Formula & Symmetry & System & Method & Remark & Result & observed \\
\hline
Ga₂MgSe₃Te & P1, no. 1 & - & r2SCAN+rVV10 & - & shear modulus G 20 GPa; Young's modulus of elasticity 51 GPa & - \\
Al₄N₃Zr₆ & Cmcm, no. 63 & - & DFT (r2SCAN) & - & bulk modulus 154 GPa & - \\
Bi₂Sr₅Te₂ & R-3m, no. 166 & - & r2SCAN+rVV10 & - & shear modulus G 16 GPa; Young's modulus of elasticity 41 GPa & - \\
SnGeSi2 & I-42d & (211) surface & DFT (r2SCAN) & may be polar & surface formation energy 1.17 J m-2 & - \\
As₅Mg₂Sn₂Tl & C222, no. 21 & Ge replacing Tl & derived from HSE06, and from a hydrogen-like model (on r2SCAN+rVV10's band mass), and from the study of a defect (r2SCAN+rVV10, against HSE06's band edges) & - & formation energy of ionized Ge with the Fermi level at the conduction band minimum -0.06 eV & - \\
Al₂FeSi₂W & Pmma, no. 51 & - & DFT (r2SCAN) & - & shear modulus G 133 GPa; Young's modulus of elasticity 322 GPa & - \\
O₅TiTl₂ & Pnma, no. 62 & gap: HSE06, wavelength: 589, thickness: 500 & an independent-particle absorption spectrum (r2SCAN, shifted to HSE06's gap) & - & calculated energy of the absorption threshold above the fundamental gap 0.37 eV; refractive index n (λ = 589 nm) 2.56; birefringence value (Δn) at λ = 589 nm 0.048 & - \\
As₂Bi₁₄Mg₃Ni₅O₄₈ & Cmmm, no. 65 & - & r2SCAN+U & - & formation enthalpy -1.24 eV/atom & - \\
Ba₈O₆Sn(001) surface & I4/mmm, no. 139 & - & DFT (r2SCAN) & - & hydrogen adsorption energy calculated with the r²SCAN functional -0.15 eV; DFT-r2SCAN CH₃ adsorption energy 0.73 eV; atomic hydrogen adsorption energy minus CH₃ adsorption energy from the r²SCAN meta-GGA -0.88 eV & - \\
Li4Sc3Zr7Co8Cu3Sn6Sb4 & Cm & (010) surface, no spin & DFT (r2SCAN) & - & work function 3.58 eV & - \\
Bi₈CsN₈Zr₁₂ & R-3m, no. 166 & - & DFT (r2SCAN) & - & weighted surface energy of the Wulff shape 0.32 J m-2; percentage of total facet area from the dominant form in the equilibrium morphology 61 %; flatness of the minimum-surface-energy crystal shape 3.5; particle elongation (Gibbs–Wulff construction) 1; particle sphericity from the Wulff construction 0.68; formation energy of a 5 nm nanoparticle -1.114 eV/atom & - \\
LiNiO₄V & P4₁22, no. 91 & start: r²SCAN & spin-polarised G0W0@r2SCAN & - & r²SCAN-based G₀W₀ offset of the lowest unoccupied d level above the conduction band edge 0.00 eV & - \\
alpha-AgF₂ & - & - & r2SCAN+rVV10 & - & maximum local magnetic moment 0.48 Bohr magnetons; μ_0M_s 0.00 T; ferromagnetic stabilization energy relative to the lowest competing magnetic order -46.2 meV per magnetic atom & ordered moment = 0.7 μB (powder, for Ag, neutron diffraction) \\
Ba₄Cs₂CuSi₂₉Zn₄(110) surface & I-4, no. 82 & - & DFT (r2SCAN) & - & surface formation energy 0.96 J m-2 & - \\
Mg₄N₂S & Pnma, no. 62 & - & r2SCAN+rVV10 & - & shear modulus G 75 GPa; Young's modulus of elasticity 184 GPa & - \\
Mg5PtV12O36 & P-1 & - & DFT (r2SCAN) & - & density 4.03 g/cm³; ΔE vs. competing phases 22 meV/atom; cohesive energy 5.74 eV/atom & - \\